DFT results

tetragonal ordered NaZnAs$_{0.5}$Sb$_{0.5}$ in P4mm, No. 99, neutral native Na interstitial, 24-atom supercell / PBEsol / D(E) averaged from about 0.4 eV below to about 0.4 eV above E$_F$: 0.132 states/eV per atom
Ca, (110) film, about 14 Å thick, with Ba for the outermost Ca / PBE / D(E) averaged from about 0.2 eV below to about 0.2 eV above E$_F$: 1.530 states/eV per atom
orthorhombic ordered Ge$_{1.5}$Si$_{1.5}$N$_4$ in Imm2, No. 44, O-on-N substitution (site 4 of 4), sublattice concentration 1/16 / r²SCAN / substitutional energy: -0.3 eV
W3MoS6O2 in Cm / r²SCAN / directional harmonic mean hole mass ⟨1/m$_h$*⟩⁻¹: 0.681 mₑ
Cd2SeTe in P1, neutral O interstitial, 24-atom cell / PBEsol / maximum atomic displacement in the host lattice: 0.844 Å
monoclinic AlAs$_2$Ga$_2$N in Pm, No. 6, neutral Al-site vacancy (next to 4 As), 24-site supercell, all Δμ = 0 relative to the elemental phases / r²SCAN+rVV10 (remark: doubtful: it includes the strain energy of another functional's geometry) / defect formation enthalpy ΔH$_f$: 2.9 eV
diamond cubic silicon, neutral O at an interstitial site, 32-atom supercell / PBEsol / maximum atomic displacement in the host lattice: 0.406 Å
cubic aluminum phosphide(110) surface, 7.8 Å thick / r²SCAN / VBM depth below vacuum: 6.1 eV
monoclinic ordered Ge$_{0.9}$Si$_{0.1}$ in Cm, No. 8, Ga-on-Ge substitution (site 3 of 9), sublattice concentration 1/27 / PBE+rVV10L (remark: doubtful: it includes the strain energy of another functional's geometry) / substitutional energy: 0.1 eV
AlAsN2O in Cc / PBEsol / V/N: 14 A^3/atom
rhombohedral CuCrS$_2$ (copper chromium disulfide) in R3m, No. 160, As-on-S substitution (4-fold site), sublattice concentration 1/14 / PBEsol / substitutional energy: 1.7 eV
monoclinic ordered In$_{0.75}$Ga$_{0.25}$Sb in Pm, No. 6 / PBEsol / E$_{form}$: -0.1 eV atom⁻¹
Cu2O in Pn-3m, (111) surface, 12.5 Å film / HSE03 / VBM depth below vacuum: 5.6 eV [experimental value: ionisation energy = 5.54 eV (cuprite, simple cubic, (111) face, 300 K, photoemission with 6 eV laser light)]
monoclinic Au$_4$In$_4$SbSn$_3$ in Pm, No. 6 / r²SCAN / density: 9.678 g/cm^3 / average distance from each atom to its closest neighbor: 2.848 Å / cell parameter a: 8.087 Å / lattice constant b: 4.780 Å / c: 8.139 Å / interaxial angle β in the conventional cell: 109.8 deg
orthorhombic ordered Cd$_{0.5}$Mg$_{0.25}$Zn$_{0.25}$S$_{0.5}$Se$_{0.5}$ in Fmm2, No. 42 / PBEsol / V/N: 25 A^3/atom
cubic NiSi$_2$ (nickel disilicide) in Fm$\bar{3}$m, No. 225, (110) slab, 9.6 Å thick / PET-OMat-S (machine-learned potential) / E$_{surf}$: 1.1 J/m^2